Computed values

Within GW (G₀W₀@PBE), TiGeO₄ (#65) is found to have a computed band gap of 2.8 eV.

La₂GeBr₂ (#166) (on the lattice of La2SnBr2) was studied in HSE06+D3, where its computed smallest direct gap equals 1.154 eV and its hole mass (harmonic mean over directions) equals 0.774 m_e.

LuNiPb intermetallic (#186) was studied in r2SCAN meta-GGA, where its formation energy equals -0.4 eV/atom.

Within DFT (PBEsol), titanium cobalt silicide (TiCo₂Si₆) (#164) (-3% biaxial strain in the (11-20) plane, other dimensions held) is found to have a density of states within about 0.2 eV of the Fermi level of 0.346 states/eV per atom, an energy relative to the unstrained cell of 32.42 meV/atom and a mean in-plane stress, positive in tension of -12.91 GPa.

Within TASK, potassium lanthanum niobium oxide (KLa₂NbO₆) (#146) is found to have a computed smallest direct gap of 4.847 eV.

Within PET-MAD-S 1.6 (machine-learned potential), MoTiCSi (R3m) is found to have a volume of 13 Å³/atom.

Within BLYP, cadmium magnesium zinc sulfide (CdMg₂ZnS₄) (#156) (P3m1 order with 40% unlike pairs) (remark: doubtful: it includes the strain energy of another functional's geometry) is found to have an energy relative to the P3m1 order with 20% unlike pairs of -0.655 meV/atom.

Within PET-OMat-S (machine-learned potential), Pb3AsClBr2 (P4/mmm) (remark: without LO-TO splitting) is found to have a highest zone-center phonon of 91 cm-1.

yttrium zirconium bismuth antimonide (Y₂Zr₂BiSb) (#107) was studied in r2SCAN meta-GGA, where its density equals 7.361 g/cm³ and its mean distance to the nearest neighbour equals 3.093 Å.

ilmenite cadmium metastannate (#148) (-1% uniaxial strain along [11-20]) was studied in HSE06 hybrid DFT, where its volume equals 13 Å³/atom.

Cd₃S₂Te (#8) (+1.5% biaxial strain in the (001) plane) was studied in DFT (PBEsol), where its volume equals 28 Å³/atom.

Within HSE06 hybrid DFT, LaMn7O12 (Im-3) (at 2 GPa) is found to have a largest spin moment on one atom of 3.938 μB. Measurements on LaMn7O12 (monoclinic quadruple perovskite I2/m, C2/m) at ambient pressure find an ordered moment of 3.86 μB (for Mn, 1.5 K, neutron powder diffraction).

MgCd₄S₄Te (#160) was studied in HISS, where its computed band gap equals 1.2 eV.

Nb5Ir (Cmmm) was studied in DFT-LDA, where its density of states within about 0.2 eV of the Fermi level equals 0.606 states/eV per atom.

lanthanum silver oxide (LaAg₂O₄) (#88) (-1.5% biaxial strain in the (001) plane) was studied in r2SCAN meta-GGA, where its volume equals 14 Å³/atom.

Within DFT (PBEsol), cadmium lead sulfide (CdPb₄S₅) (#139) is found to have a volume of 25 Å³/atom.